DFT results

Crystal	Space group	Method	Result	expt.
Ni5Al3Si7	I-4m2, tetragonal	r2SCAN	formation energy -0.5 eV per atom	-
(0001) Ir4Cd2B3 surface	P-3m1, trigonal	r²SCAN+rVV10	surface energy 1.1 J/m²	-
thallium calcium bromide	Cmcm, orthorhombic	r²SCAN+rVV10	formation energy -1.8 eV per atom	-
BPS4	I-4	G0W0 from r²SCAN	least direct gap by G0W0 from r2SCAN 3.85 eV; excess of the least direct gap over the band gap by G0W0 from r2SCAN 0.00 eV	BPS4 (alloy, Ibam): band gap = 3.3 eV (UV-vis-NIR spectroscopy)